Crystal	Space group	System	experimental value	Theory	Remark	Highest-frequency Γ mode without LO–TO splitting [cm-1]
Hf2ZrS6	R-3	+1% biaxial strain in the (0001) plane	-	vdW-DF-cx	without LO-TO splitting	324
rock-salt ScN	Fm-3m	+2.4% uniaxial strain along [110], other dimensions held	ScN (Fm-3m): highest zone-centre phonon = 340.7 cm⁻¹ (film, spectroscopic ellipsometry)	PET-MAD-S 1.6 (machine-learned potential)	without LO-TO splitting	366
CrHfCN	P4/mmm	-	-	MACE-MPA-0 (machine-learned potential)	without LO-TO splitting	594
MoSSe	-	sheet	-	DFT-r2SCAN	without LO-TO splitting	379